formula	symmetry	case	functional	computed band-gap energy [eV]	expt.
Na2HgBr2I2	P1, No. 1	on the lattice of Ag2HgBr2I2	HSE06	3.23	-
tungsten molybdenum nitride (WMo3N4)	Cmm2, No. 35	-	OFR2	0.00	-
intermetallic Zr2AgAl	I4/mmm, No. 139	-	HSE06	0.00	-
GeF4	I-43m	-	GLLB-SC	10.18	-
yttrium scandium vanadium oxide (YScV2O8)	I-4, No. 82	-	HSE06	4.06	-
intermetallic GaAlBi2	R3m, No. 160	-	vdW-DF3-opt2	0.00	-
barium zirconium titanium oxide (Ba2ZrTiO6)	Fm-3m, No. 225	-	LC-ωPBE	9.21	Ba2ZrTiO6 (alloy, Pm-3m): band gap 3.3 eV (diffuse reflectance)
CsSrH2F	P4/mmm, No. 123	-	DD-PBE0	5.31	-
Ga2AsSb	P3m1, No. 156	-1.2% uniaxial strain along [11-20]	r2SCAN	0.00	unstrained GaAs0.5Sb0.5 (alloy, F-43m): band gap 0.81 eV
indium(III) selenide	Cm, No. 8	-	r2SCAN+D3(BJ)	0.91	In2Se3 (phase not stated): band gap 1.3 eV
magnesium indium niobium oxide (Mg2InNbO6)	R3, No. 146	-	HSE06	4.97	-
potassium lithium magnesium arsenide (KLiMg2As2)	P4mm, No. 99	-	HSE06	1.83	-
SnGeS4	I-4, No. 82	+4.5% biaxial strain in the (100) plane, other dimensions held	HSE06	3.24	-
1T-hafnium diselenide	-	-	HSE06+D3(BJ)	1.16	band gap 1.0 eV (295 K, scanning tunnelling spectroscopy)
barium tungsten oxide (Ba2WO5)	Pnma, No. 62	+1.2% uniaxial strain along [100]	HSE06	4.30	unstrained Ba2WO5 (Pnma): band gap 3.9 eV (powder, UV-vis diffuse reflectance)
Pb3SnS4	R-3m	at 8 GPa	PBEsol	0.00	-
Ga2AlP2Sb	P3m1, No. 156	at 1.5 GPa	HLE17	0.15	-
W3MoS3Se5	P3m1, No. 156	+2% biaxial strain in the (0001) plane	LDA	0.22	-
chalcopyrite copper gallium diselenide	I-42d, No. 122	-	HSE06	1.38	band gap 1.68 eV (bulk)
yttrium iridium silicide (YIrSi3)	I4mm, No. 107	-	r2SCAN	0.00	-
Ag2B2Te2SSe	C2, No. 5	-	M08-SO	3.64	-
zinc orthovanadate	P-1, No. 2	at 5 GPa	HSE06	4.21	Zn3V2O8 (Cmce) at ambient pressure: band gap 2.96 eV (powder, UV-vis absorption edge with integrating sphere)
TiAuSi2	P4/mmm	on the lattice of TiAuAl2	HISS+SOC	0.00	-
AlGa3GeO8	Cm, No. 8	-	DD-r2SCANH	6.16	-